{"formula": "Co2AlGe", "sg": "P4/mmm", "xc": "HSE12s", "remark": "doubtful; without LO-TO splitting", "ω_max(Γ) [cm-1]": 332}
{"formula": "ZrSnS2Te2", "sg": "No. 156", "xc": "r²SCAN+D3(BJ)", "cell length a [Å]": 3.867, "lattice constant c [Å]": 12.66, "density [g/cm^3]": 5.362, "nearest-neighbor distance averaged over all atoms [Å]": 2.699}
{"formula": "ScAlN2", "sg": "No. 123", "case": "pressure: 2 GPa", "xc": "r2SCAN meta-GGA", "cell length a [Å]": 3.041, "lattice constant c [Å]": 4.312, "density [g/cm^3]": 4.162, "nearest-neighbor distance averaged over all atoms [Å]": 2.150, "d_min(Sc–first shell) [Å]": 2.150, "distance from Sc to its farthest first-shell neighbor [Å]": 2.156}
{"formula": "BiPTe2S", "sg": "No. 10", "xc": "PET-MAD-S 1.6+D3(BJ) (machine-learned potential)", "VRH shear modulus G [GPa]": 17.91, "Young's modulus (Voigt–Reuss–Hill average) [GPa]": 45.45, "Voigt-Reuss-Hill Poisson ratio ν_VRH": 0.269}
{"formula": "C54 TiSi2", "sg": "Fddd", "case": "+2% biaxial strain in the (010) plane", "xc": "DFT (PBEsol)", "mean atomic volume [Å³/atom]": 14.3, "measured": "unstrained TiSi2 (Fddd): volume = 14.14 Å³/atom (diffraction)"}
{"formula": "BaPtBiO6", "sg": "No. 149", "case": "+1% axial strain in the [11-20] direction", "xc": "r2SCAN meta-GGA", "remark": "without LO-TO splitting", "ω_max(Γ) [cm-1]": 636}
{"formula": "Bi4Al3N7", "sg": "No. 160", "xc": "DFT (PBEsol)", "mean atomic volume [Å³/atom]": 12.8}
{"formula": "ScTi2PtN", "sg": "I4/mcm", "xc": "r2SCAN meta-GGA", "remark": "doubtful: the average over energy may be far from the value at the Fermi level itself, and can even change the other way", "DOS near E_F (about ±0.2 eV) [states/eV per atom]": 0.365}
{"formula": "LaGaIn2O6", "sg": "No. 148", "xc": "DFT (PBEsol)", "VRH shear modulus G [GPa]": 56.91, "Young's modulus (Voigt–Reuss–Hill average) [GPa]": 148.8, "c11 [GPa]": 242.5, "c12 [GPa]": 103.3, "c13 [GPa]": 69.94}
{"formula": "Si3Ge7", "sg": "No. 160", "case": "(0001) biaxial strain, ε = -1%", "xc": "r2SCAN meta-GGA", "mean atomic volume [Å³/atom]": 21.6}
{"formula": "Mg2CdHgTe4", "sg": "Pm", "xc": "DFT (PBEsol)", "remark": "without LO-TO splitting", "ω_max(Γ) [cm-1]": 265}
{"formula": "Na2MgZnAs2", "sg": "No. 115", "xc": "HSE12s", "remark": "without LO-TO splitting", "ω_max(Γ) [cm-1]": 289}